Formula & Space group & System & experiment & Method & Remark & Result \\
\hline
O4TaTi & #119 & - & - & DFT (PBE) & - & unit cell dimension a 3.929 Å; unit cell dimension c 9.887 Å; mass density 6.373 g cm⁻³; average nearest-neighbor distance 2.007 Å; average distance from Ta to its 6 nearest neighbors 2.004 Å \\
BaCuGaP2 & #119 & neutral gallium-on-copper antisite defect, 25-atom cell, from the pure elements & - & DFT (PBEsol) & - & E_f 0.8 eV \\
Al3As2Sb & #156 & (11-20) surface plane, 4.2 Å film & - & WC & doubtful: it includes the strain energy of another functional's geometry & E_surf 0.6 J/m^2 \\
ordered Si2.5Ge0.5C2 & #8 & - & - & r2SCAN meta-GGA & - & electronic density of states near the Fermi level (within about 0.4 eV) 0.080 states/eV per atom \\
Co2LiO2S2 & #8 & - & - & PW91 & - & formation energy per atom -1.0 eV/atom \\
ordered Hf0.5Zr0.5SiO4 & #119 & neutral zirconium-on-silicon antisite defect (site 2 of 2), 36-atom cell & - & AM05 & - & calculated widest DOS gap near the Fermi level E_F 4.452 eV; calculated energy of the lowest unoccupied state relative to the highest occupied state 4.452 eV \\
B2NP & #115 & silicon at the nitrogen position, 1 in 8 & - & r2SCAN meta-GGA & - & calculated widest DOS gap near the Fermi level E_F 0.642 eV; calculated energy of the lowest unoccupied state relative to the highest occupied state 0.000 eV \\
beta-indium monoselenide & #194 & antimony at the selenium position, 1 in 16 & InSe (P63/mmc): band gap 1.34 eV (as the energy of the lowest free exciton, at 17 K, by optical absorption, on a single crystal) & r2SCAN+D4 & doubtful: the moment doesn't fit the electron count, so bands are partly filled on this k-mesh & calculated widest DOS gap near the Fermi level E_F 0.412 eV; calculated energy of the lowest unoccupied state relative to the highest occupied state 0.000 eV \\
MnPtS2Se2 & - & sheet & - & DFT (PBE) & - & magnetization M 0.5 μ_B/atom \\
TiSiC2 & P63mc & - & - & SevenNet-0 (machine-learned potential) & without LO-TO splitting & top zone-centre optical mode 742 cm⁻¹ \\
Ga5Al2As7 & Cm & neutral As interstitial, 42-atom cell, from the pure elements & - & DFT-LDA & doubtful: it includes the strain energy of another functional's geometry & E_f 2.9 eV \\
TiSiO4 & P321 & B substituting for Si, 1 in 6 & - & DFT (PBEsol) & - & net spin magnetization integrated over the cell 1 Bohr magnetons; max. atomic spin moment m_s 0.223 Bohr magnetons \\
PtS4Sn & #12 & - & - & LDA (VWN) & - & calculated band-gap energy 0.7 eV \\
hexagonal close-packed nickel & - & - & Ni (Fm-3m): volume 10.94 Å³/atom (diffraction) & EAM (force field) & - & volume 11 A^3/atom \\
AgAu2CuNa12O8 & #38 & - & - & DFT (PBE) & doubtful & reciprocal of the direction-averaged inverse hole effective mass 9.033 m_e \\
C2Mo3N2Ti & #164 & - & - & PET-OMAD-S (machine-learned potential) & - & formation energy per atom -0.5 eV/atom \\
ordered Al0.75Ga0.25P0.5As0.5 & #160 & - & - & r2SCAN+rVV10 & - & highest Γ-point phonon frequency of the simulation cell 458.5 cm⁻¹ \\
Ta4RuNi & I422 & (100) surface, 9.4 Å film & - & DFT (PBE) & - & E_vac − E_F 4.0 eV \\
Ge2Ni3Si3Ti4 & #5 & - & - & DFT (PBEsol) & doubtful: the cell and its end members may not have kept one structure & E_mix (ref. Ti2GeSi3 and Ti2GeNi3, both C2) 103.8 meV/atom \\
InGa2AlP4 & Amm2 & - & - & DFT-LDA & - & calculated band-gap energy 1.2 eV \\
GeN4Si2 & #74 & - & - & DFT (PBEsol) & doubtful: it includes the strain energy of another functional's geometry & E_mix (ref. Ge3N4 and Si3N4, both Fd-3m) 66.00 meV/atom \\
zinc oxide (ZnO) & #216 & (110) surface plane, 6.5 Å film & ZnO (P63mc): electron affinity 4.3 eV (quoted as conduction band energy) & HSE06@PBE & - & electron affinity (EA) 4.6 eV \\
trigonal tellurium & - & (0001) surface plane, 15.9 Å film & - & SevenNet-0+D3(BJ) (machine-learned potential) & doubtful & E_surf 0.4 J/m^2 \\
ordered In0.75Ga0.25N & #156 & neutral nitrogen-site vacancy (site 2 of 4), 32-atom cell, from the pure elements & - & MACE-MPA-0 (machine-learned potential) & - & E_f 1.1 eV \\
Ru3Si2VZr3 & #189 & - & - & PET-MAD-S 1.6 (machine-learned potential) & - & G_Hill 97.89 GPa; isotropic Young's modulus in the Voigt–Reuss–Hill (VRH) scheme 247.5 GPa; C11 315.2 GPa; C12 89.58 GPa; C13 120.5 GPa; C33 283.7 GPa \\
ferroelectric LiTaO3 & R3c & Hg substituting for Li, 1 in 14 & - & PW91 & - & net spin magnetization integrated over the cell 0.999 Bohr magnetons; max. atomic spin moment m_s 0.399 Bohr magnetons \\
ordered In0.4Ga0.2Al0.4As & #8 & neutral aluminum-on-arsenic antisite defect (next to 4 In), 30-atom cell, from the pure elements & - & MACE-MPA-0 (machine-learned potential) & - & E_f 1.6 eV \\
platinum diselenide (PtSe2) & - & sheet & - & DFT (PBEsol) & - & ionization energy 5.7 eV \\
Cd2HgS3 & #8 & antimony at the sulfur position (next to 2 Cd and 2 Hg), 1 in 15 & - & PBEsol+D3 & doubtful: it includes the strain energy of another functional's geometry & substitution energy 2.6 eV \\
AsIn3PSb & #44 & - & - & PET-OMAD-S (machine-learned potential) & - & formation energy per atom -0.1 eV/atom \\
ordered Al0.5In1.5O3 & #146 & neutral interstitial hydrogen, 40-atom cell, from the pure elements & - & PET-OMat-S+D3(BJ) (machine-learned potential) & - & E_f 0.7 eV \\
B2Fe3Ni & #42 & (110) surface plane, 3.6 Å film & - & DFT (PBEsol) & - & magnetization M 1.1 μ_B/atom \\